First-principles data

1. Mg5CdBi4 (space group P-4m2, No. 115): r²SCAN calculated bandgap 0.11 eV
2. KBa2Te3 (space group C2/m, No. 12): r2SCAN+rVV10 calculated bandgap 1.21 eV
3. NaCuNiF6 (space group P-31c, No. 163): r2SCAN+U calculated bandgap 1.27 eV
4. Ge2SeS (space group Pm, No. 6): HSE calculated bandgap 0.68 eV; vs measured: Ge2SeS (alloy, Pnma): band gap 1.38 eV (polarised absorption and photoreflectance)